First-principles data

crystal  symmetry  case  measured  theory  remark  result
MoAgPO4F2  I-4  -  -  r²SCAN+rVV10  -  calculated smallest direct gap 0.80 eV
Cr9Te  P-3m1  -  -  r²SCAN+rVV10  -  net spin moment 0.00 μB/atom
FeCuO2  R-3m  -  FeCuO2 (P63/mmc): volume 11.42 Å³/atom (diffraction)  r²SCAN+U  -  mean atomic volume 11.5 Å³/atom
Cs8CrO5N9F(100) surface  P1  without spin polarization  -  r²SCAN+rVV10  perhaps lowered by a distortion  specific surface energy 0.33 J/m²
TaSnAlO6  P321  -  -  PET-MAD, harmonic, on a structure that the potential relaxed and DFT didn't  -  MLIP-predicted lowest ω_opt(Γ) (< 0 if imaginary) 107 1/cm; highest Γ-point phonon frequency without LO-TO splitting (machine-learning potential) 825 1/cm; lowest phonon frequency at cell-doubling wavevectors from a machine-learning potential (negative if imaginary) 77 1/cm; wavenumber of the largest imaginary mode from a machine-learned force field (written as negative, 0 if absent) 0 1/cm; phonon ω_max (MLIP) 852 1/cm; ⟨ω_ph⟩ (ML potential) 413 1/cm
As3F  P-3  -  -  r²SCAN+rVV10  -  mean atomic volume 24.4 Å³/atom
Na4WSe4S  P4/nmm  -  -  DFT (r2SCAN)  -  calculated density 3.81 g cm⁻³; decomposition energy ΔE_d (compound minus competing phases) 172 meV atom⁻¹; atomization energy per atom 3.37 eV atom⁻¹
TiY2S5  Pnma  without spin polarization  -  r²SCAN+rVV10  -  mean atomic volume 19.1 Å³/atom
Ni2O5S  I41/amd  -  -  r²SCAN+U  -  elastic shear modulus 65 GPa; Young's modulus (Y) 168 GPa
CuCoSe2  R3m  no spin  -  DFT (r2SCAN)  -  calculated density 6.14 g cm⁻³; atomization energy per atom 3.52 eV atom⁻¹; N(E_F) 0.678 per eV per atom
chalcopyrite GaLiTe2  -  -  -  an optimally tuned hybrid (PBE-based)  -  tuned short-range exact-exchange admixture 35.2 %; spread of the Wannier function used for tuning 2.90 Å²
Os2MgO6  Pbcn  -  -  DFT (r2SCAN)  -  ΔH_f -1.49 eV atom⁻¹
Ba5CuC2O2  C2/m  -  -  DFT (r2SCAN)  -  calculated density 4.90 g cm⁻³; decomposition energy ΔE_d (compound minus competing phases) 68 meV atom⁻¹; atomization energy per atom 4.59 eV atom⁻¹; N(E_F) 0.34 per eV per atom
tetragonal BaCN2  -  -  -  hybrid DFT (HSE06)  -  calculated E_g 3.83 eV
Ga7FeMn2N10  P-4m2  -  -  DFT (r2SCAN)  -  calculated density 5.84 g cm⁻³; decomposition energy ΔE_d (compound minus competing phases) 49 meV atom⁻¹; atomization energy per atom 4.49 eV atom⁻¹; N(E_F) 0.10 per eV per atom
BaCaTiF7  P21/c  -  -  r²SCAN+U  -  calculated density 4.10 g cm⁻³; decomposition energy ΔE_d (compound minus competing phases) 25 meV atom⁻¹
In6NiCo3  P3m1  without spin polarization  -  DFT (r2SCAN)  -  ΔH_f 0.05 eV atom⁻¹
LiPt2Al  P4/mmm  (113) surface  -  DFT (r2SCAN)  -  specific surface energy 1.48 J/m²
Ti4Sc3N8  I4/mmm  -  -  DFT (r2SCAN)  -  mean atomic volume 10.6 Å³/atom
Cd2SrO3  C2/m  -  -  DFT (r2SCAN)  -  elastic shear modulus 49 GPa; Young's modulus (Y) 131 GPa
FeZnBi2Te5  P2/m  -  -  r²SCAN+rVV10  -  largest site-resolved magnetic moment 3.27 μB; net magnetization 0.00 T; energy gain of the FM state over the most stable alternative spin configuration -52 meV per magnetic atom
Fe6TeO12  R-3  -  -  DFT (r2SCAN)  -  mean atomic volume 10.3 Å³/atom
NiSb3O6  P-1  -  -  r²SCAN+U+rVV10  -  ΔH_f -1.45 eV atom⁻¹
NbSnCoO6  P2  -  -  r²SCAN+U+rVV10  -  calculated density 6.11 g cm⁻³; decomposition energy ΔE_d (compound minus competing phases) 56 meV atom⁻¹